Compound	Symmetry	Case	experiment	Theory	Remark	Heat of formation [eV/atom]
Mo3Rh2Ni	P-6m2	-	-	vdW-DF-C09	doubtful: it includes the strain energy of another functional's geometry	0.0
GeSi2C2Sn	I-4m2	-	-	HSE06	-	0.5
MnWCr10	P-1	-	-	PET-OMat-S (machine-learned potential)	-	0.0
RbKCsP	P6_3mc	-	-	LDA	-	-0.3
Cu3SbTe4	P-43m	-	-	HSE06	doubtful: it includes the strain energy of another functional's geometry	-0.2
Lu4AsSb2Bi	P2/m	-	-	r2SCAN	doubtful: it includes the strain energy of another functional's geometry	-1.2
AuSbO2	P6_3/mmc	-	-	PBEsol	-	-0.6
NbTiMoCo	P4mm	-	-	PBEsol	-	-0.2
Sc5Fe4Ga	P4/mmm	-	-	vdW-DF2	-	-0.3
Ba2Au3Pb4As	P-4m2	-	-	r²SCAN+SOC	-	-0.5
PtCoNi2Al4	Amm2	-	-	PET-OMat-S (machine-learned potential)	-	-0.7
MgCdBe2S4	P3m1	-	-	PBEsol	-	-0.9
ScMo2AlIn3	Cmmm	Cmmm-ordered, unlike-pair fraction 50%	-	HSE06	doubtful: it includes the strain energy of another functional's geometry	-0.1
ZnTiCl6	R-3	-	-	r2SCAN	-	-1.6
MgNi5Sn	P4/mmm	-	-	LAK	doubtful: it includes the strain energy of another functional's geometry	0.1
Sc2ZrPd	P4/mmm	-	-	r2SCAN	-	-0.5
BaRh3Pb2	P6/mmm	-	-	HSE06	doubtful: it includes the strain energy of another functional's geometry	-0.4
Cs4RbCuO2Se	P4/mmm	-	-	PBEsol	-	-1.1
HfTiAsB	P6_3mc	-	-	OFR2	-	-0.8
TiTaAl	P63/mmc	-	-	PET-OMAD-S (machine-learned potential)	-	-0.3
BaCrF6	R-3m	spins ferromagnetic	-	r2SCAN	-	-3.4
CuZn5Ga4	R-3m	-	-	HSE06	doubtful: it includes the strain energy of another functional's geometry	0.1
Ti3Se4Te2	P-6m2	-	-	r²SCAN+D3(BJ)	-	-1.0
CrCu4	P-1	-	-	PET-OMat-S (machine-learned potential)	not the ground state	0.2
ZnCd2S2Se	I4mm	-	-	MACE-MPA-0 (machine-learned potential)	-	-0.4
Y3Pd2Cd	P4/mmm	-	-	r2SCAN	-	-0.7
Au2CdZn	P4/mmm	started as P4/mmm	-	PBEsol	-	-0.2
Ta3PdIr2	P4/mmm	-	-	PBEsol	-	-0.5
V2PdLi	P4/mmm	-	-	LDA	-	0.1
Na2GaH5	P4/mmm	-	-	HSE06	-	0.0
cadmium germanium diphosphide (CdGeP2)	Amm2	-	CdGeP2 (I-42d): formation enthalpy -97.2 kJ/mol	PBEsol	-	0.0
HfTiO4	Cmmm	-	HfTiO4 (orthorhombic alpha-PbO2 type, disordered, Pbcn): formation enthalpy -2034 kJ/mol (powder, 298 K, oxide-melt solution calorimetry with tabulated oxide enthalpies)	BEEF-vdW	-	-3.3